First-principles data

Sc5IrZn4 [P4/mmm], (101) surface plane, 12.8 Å film by PBEsol → density of states within about 0.2 eV of the Fermi level 0.854 states/eV per atom
vysotskite (PdS), Fe incorporated on the Pd sublattice (FePd) (site 2 of 3), 1 in 16 by r²SCAN+rVV10 (remark: doubtful: the run may have ended in a false, metastable or unconverged electronic or spin state) → net spin moment of the cell 2.074 μB, largest spin moment on one atom 2.236 μB
SrZrAs2O8 [C2/m] by PBE0-1/3 → shear modulus (Hill average) 37.26 GPa, Young's modulus (Hill average) 91.49 GPa, Poisson's ratio (Hill average) 0.228, longitudinal speed of sound in a polycrystal 5.025 km/s, transverse speed of sound in a polycrystal 2.983 km/s, elastic Debye temperature 398.0 K
Y6AlSb2 [P-62m], (10-10) surface, 21.2 Å film by HSEsol → work function 3.09 eV
KZnP [P63/mmc] by HSE06 → lattice constant a 4.091 Å, lattice constant c 10.22 Å, density 3.038 g/cm³, mean distance to the nearest neighbour 2.734 Å, shortest distance between two atoms 2.362 Å; vs measured: a = 4.09, c = 10.14 Å (diffraction)
TlCdAsBr6 [P312], (11-20) surface plane, 6.9 Å film by r2SCAN → calculated band gap 3.17 eV
Zr3CuAl3Ge2 [P-62m], neutral Al-on-Ge antisite (AlGe), 27-atom cell, from the pure elements by LDA (remark: doubtful: it includes the strain energy of another functional's geometry) → formation energy 0.66 eV
Au2In2BiSb [P-4m2], Sn incorporated on the In sublattice (SnIn) (site 1 of 2), 25% Sn by LDA (VWN) → density of states within about 0.4 eV of the Fermi level 0.440 states/eV per atom
layered LiNbO2, Sn incorporated on the Nb sublattice (SnNb), 1 in 8 by PBEsol → substitution energy 6.23 eV
In3GaTeSe2S [Pm] by HSE06+D3(BJ) → hole mass (harmonic mean over directions) 0.290 m_e
Tl2ZrSe3 [P21/m], (010) surface plane, 8.0 Å film by HSE03 → calculated band gap 2.39 eV
MnZn2N3 [Cmc21], (100) surface, 14.1 Å film by r2SCAN (remark: not the ground state) → electron affinity 4.36 eV
Ni2Cu7 [P-31m], (10-10) surface plane, 3.7 Å film by r²SCAN+rVV10 → density of states within about 0.2 eV of the Fermi level 0.413 states/eV per atom, spin polarisation near the Fermi level -16.02 %, largest spin moment on one atom 0.626 μB
Cu2PtC6N8H6 [P-3m1] by r²SCAN+D3(BJ) → lattice constant a 7.718 Å, lattice constant c 5.751 Å
AuAl [Pnma], (010) surface plane, 3.5 Å film by LDA+SOC → calculated band gap 0.00 eV; vs measured: bulk AuAl (monoclinic B31, P21/m): band gap 0 eV (metallic, no gap)
Sb3Se2 [R-3m] by r²SCAN+D3(BJ) → lattice constant a 4.072 Å, lattice constant c 28.92 Å
Nb6Mo5Al [C2/m], Ti incorporated on the Nb sublattice (TiNb) (next to 2 Al, 6 Mo and 6 Nb), 1 in 12 by r2SCAN → density of states within about 0.4 eV of the Fermi level 0.652 states/eV per atom
Bi3SeS3 [P21/m], (010) surface, 3.8 Å film by PBEsol → surface energy 0.25 J/m2
PdF4 [Cmce] by LDA → calculated band gap 0.00 eV
Pd8AgZn2 [Immm], (010) surface, 10.3 Å film by TASK → work function 4.34 eV
TaMn5 [Cmmm] by PBEsol+DMFT → calculated band gap 0.00 eV
Ti2Nb4N3 [Cm], Sb incorporated on the Nb sublattice (SbNb) (site 3 of 3), 1 in 12 by PBEsol → density of states within about 0.4 eV of the Fermi level 0.470 states/eV per atom
LaAuGaAl2 [Imm2], (100) surface plane, 8.6 Å film by SCAN+rVV10 (remark: doubtful: it includes the strain energy of another functional's geometry) → surface energy 1.46 J/m2
TaPt [P4/nmm], (110) surface plane, 7.1 Å film by r2SCAN (remark: doubtful) → density of states within about 0.2 eV of the Fermi level 0.677 states/eV per atom